Simulation summary

Experimentally, unstrained AgCNS (C2/c) has a volume of 17.71 Å³/atom (diffraction). PBEsol predicts that AgCNS [C2/c] (+3% uniaxial strain along [100]) has a volume of 17.3 A^3/atom.
HISS predicts that MoHf3C4 [I4/mmm, #139] has a volume of 11.7 A^3/atom.